Computed values

r²SCAN gives MnP-type iridium monosilicide a shear modulus of 95 GPa and a Young's modulus of 250 GPa.
B3LYP, of the electrons alone, at long wavelengths gives alpha-quartz GeO2 (space group P3121) a birefringence of 0.022 and a refractive index of 1.663. In the lab, it shows a size of the birefringence of 0.04 (hexagonal) and a refractive index of 1.735 (quartz).
r2SCANh gives Mg3ZnSi3As6Te (space group R3) a net magnetic moment of 0.00 μB/atom.
the Bethe-Salpeter equation (on r2SCAN's bands) gives Si(SeO3)2 (space group P-3) a binding energy of the lowest singlet exciton by the Bethe-Salpeter equation of 1.221 eV, a height of the first bright exciton above the lowest singlet of 166 meV, a separation of the lowest singlet from the first that isn't dark of 166 meV, a total oscillator strength of the first bright exciton of 1.36 per nm³, a best-polarised oscillator strength of the first bright exciton of 2.0 per nm³ and a height of the lowest singlet exciton above the lowest triplet of 771.5 meV.
r²SCAN gives the (11-20) surface of ZnBe5Te6 (space group P3m1) a surface energy of 0.36 J/m2.
r2SCAN+rVV10 gives orthorhombic silicon diarsenide a volume of 23.3 Å³/atom. In the lab, SiAs2 (Pa-3) shows a volume of 18.21 Å³/atom (diffraction).
r²SCAN gives Ti2GaB2 (space group P-6m2) (spin-orbit: if heavy) a phonon-limited resistivity at 300 K along the best direction of 14.01 μΩ cm, a ratio of the highest to the lowest resistivity by direction of 3.18, a phonon-limited resistivity at 77 K by Ziman's formula in r2SCAN, with any correction for spin-orbit coupling of 1.91 μΩ cm, a rise of the phonon-limited resistivity with temperature at 300 K in r2SCAN, with any correction for spin-orbit coupling of 0.411 % per K, a Drude lifetime of the electrons at 300 K in r2SCAN, with any correction for spin-orbit coupling of 17.5 fs and a plasma energy in r2SCAN, with any correction for spin-orbit coupling of 3.93 eV.
ensemble Monte Carlo (on r2SCAN's valleys corrected by HSE06) predicts that orthorhombic MgSiN2 (space group Pna21) (bands: hse06, direction: fastest, kelvin: 600, field: 100, length: 50) has a maximum drift velocity of electrons at 600 K of 1.78 10⁷ cm/s, a field at which electrons reach 90% of their maximum velocity at 600 K of 360 kV/cm, a field at the electrons' peak velocity at 600 K of 520 kV/cm, a fall of the electrons' velocity between the field of its maximum and twice that field at 600 K of 35 %, a drift velocity of electrons at 100 kV/cm and 600 K of 0.72 10⁷ cm/s and a mean energy of electrons at 100 kV/cm and 600 K of 0.091 eV.
optB86b-vdW predicts that NbSi2P4 (space group R3m) has a theoretical band gap of 0.00 eV.
DD-RSH-CAM with spin-orbit coupling predicts that Cs2ZnTiO4 (space group #4) has a theoretical band gap of 7.39 eV.
r²SCAN predicts that NdMoN3 (space group #33) has a bulk modulus of 156 GPa.
r2SCAN+U+rVV10 predicts that NiGaAlO4 (space group #74) (temperature: 300) (remark: without scattering by spins) has a lattice thermal conductivity in its best direction at 300 K by the Boltzmann equation in r2SCAN+U of 42.48 W/(m K), a mean lattice thermal conductivity with one isotope of each element at 300 K by the Boltzmann equation in r2SCAN+U of 42.60 W/(m K), a lattice thermal conductivity along a at 300 K by the Boltzmann equation in r2SCAN+U of 42.48 W/(m K), a lattice thermal conductivity along b at 300 K by the Boltzmann equation in r2SCAN+U of 40.25 W/(m K) and a lattice thermal conductivity along c at 300 K by the Boltzmann equation in r2SCAN+U of 42.21 W/(m K).
r2SCAN+rVV10 with the gap of G0W0 from r2SCAN, with independent particles gives MgBe7Te8 (space group C2) (gap: G0W0) a highest principal long-wave refractive index of 2.49 and an energy of the single oscillator that stands for its dispersion of 6.7 eV.
r2SCAN+rVV10 predicts that Cs2TlAs3P4 (space group #9) has a volume of 32.0 Å³/atom.
r²SCAN gives Be6Al6C3Se5S4 (space group #3) a formation energy of -0.83 eV/atom.
r²SCAN gives ScHf2N3 (space group #139) a net magnetic moment of 0.00 μB/atom.